DFT results

Compound, Symmetry, System, Method, Remark, Result, experiment
CdIn2SiN4, I-42m, at 5 GPa, DFT-PBEsol, -, wavenumber of the lowest-lying optical phonon at the Brillouin zone centre (negative if imaginary) 116.4 cm-1, -
ordered In₀.₇₅Al₀.₂₅As₀.₅P₀.₅, Fmm2, -, DFT-r2SCAN, -, mean atomic volume 25.5 Å^3/atom, -
Mg₂CoZn₂Cd, C2/m, -, r²SCAN+rVV10, -, net magnetization 0.22 μB/atom, -
Pb3Sn3S4Se2, P3m1, +1% uniaxial strain along [0001], DFT-PBEsol, without LO-TO splitting, highest-frequency Γ mode without LO–TO splitting 230 cm-1, -
KMgSb, P63/mmc, -, EV93, -, calculated smallest direct gap 1.449 eV, -
SnSi₃CGe₃, Pmm2, -, HISS+SOC, -, calculated energy band gap 0.86 eV, -
Nb₂MoRu, Fm3̄m, -, DFT-HSE06, -, wavenumber of the lowest-lying optical phonon at the Brillouin zone centre (negative if imaginary) 200.9 cm-1, -
La₂AgSi, Pmmm, -, MACE-MPA-0 (machine-learned potential), doubtful: it relaxed to a cell whose proportions differ from the given one's by over 8%, bulk modulus K 51 GPa, -
Ca2BeSbBi, Cmc21, -, PET-OMAD-S+D3(BJ) (machine-learned potential), -, bulk modulus K 46 GPa, -
ScIrGa2, Cmcm, at 3 GPa, optB88-vdW, -, N(E) within ~0.2 eV of E_F 0.606 states/eV per atom, -
SnGeSi4, Imm2, -, PET-OMAD-S (machine-learned potential), -, bulk modulus K 73 GPa, -
ScRhH₆, R3̄m, -, DFT-PBEsol, -, C33 149.9 GPa; C44 32.11 GPa; ν_H 0.298; longitudinal wave velocity of the polycrystalline aggregate 5.786 km s⁻¹; S-wave velocity of the polycrystalline material 3.102 km s⁻¹; Debye characteristic temperature from elastic data 538.1 K, -
CaPtN, P4/mmm, -, optB88-vdW, -, bulk modulus K 113 GPa, -
silicon(IV) selenide (SiSe₂), Ibam, -, DFT-HSE06, -, theoretical density 3.434 g/cm3; mean distance to the closest neighbouring atom 2.276 Å; a-axis length 6.407 Å; unit-cell parameter b 14.11 Å; c 11.95 Å; average distance from the Se site to its 2 nearest neighbors 2.293 Å, SiSe2 (phase not stated): density 3.665 g/cm³
ordered Cd₀.₂₅Zn₀.₇₅Se₀.₇₅Te₀.₂₅, Cm, uniaxially strained by -3% along [001], DFT-HSE06, -, calculated smallest direct gap 1.401 eV; strain energy E_s 4.361 meV atom⁻¹; applied uniaxial stress (σ > 0 for tension) -1.764 GPa, -
B20 RuGe, -, under biaxial strain of +1.5% in the (111) plane, DFT-r2SCAN, doubtful: the gap is so narrow that the bands may be crossed or inverted, calculated energy band gap 0.14 eV, "unstrained RuGe (B20 cubic, P213): band gap 0.15 eV (ceramic, electrical resistivity)"